Simulation summary

formula & symmetry & method & bulk modulus [GPa] & measured \\
\hline
MnRuP (manganese ruthenium phosphide) & P$\bar{6}$2m & r2SCAN meta-GGA & 195 & bulk modulus = 158 GPa (hexagonal Fe2P-type, powder, 300 K, high-pressure synchrotron XRD) \\
K$_{2}$Cd$_{3}$GeP$_{4}$ & P$\bar{3}$m1 & r2SCAN meta-GGA & 41 & - \\